Simulation summary

TPSS gives NbMoS2Se2 (space group P-6m2) (at 6 GPa) a Fermi-level density of states of 0.549 states/eV per atom.
DFT-PBEsol predicts that InN2Ti (space group P4/mmm) (on the lattice of HfTiN2) has a Fermi-level density of states of 0.375 states/eV per atom, a mean carrier speed at the Fermi energy of 4.768 10⁵ m/s, a Hill shear modulus of 127.5 GPa, a VRH Young's modulus of 332.6 GPa, an elastic modulus C11 of 454.1 GPa and an elastic modulus C12 of 177.6 GPa.
DFT (LDA) gives Ni (space group Fm-3m) a Fermi-level density of states of 1.637 states/eV per atom, a mean carrier speed at the Fermi energy of 2.985 10⁵ m/s, a near-E_F spin polarization of -80.16 % and a largest atomic spin magnetic moment of 0.604 μB. In the lab, it shows an ordered moment of 0.6 μB (for Ni, reduced to saturation at 0 K).
DFT-PBEsol gives GeSn (space group P63mc) a Fermi-level density of states of 0.026 states/eV per atom.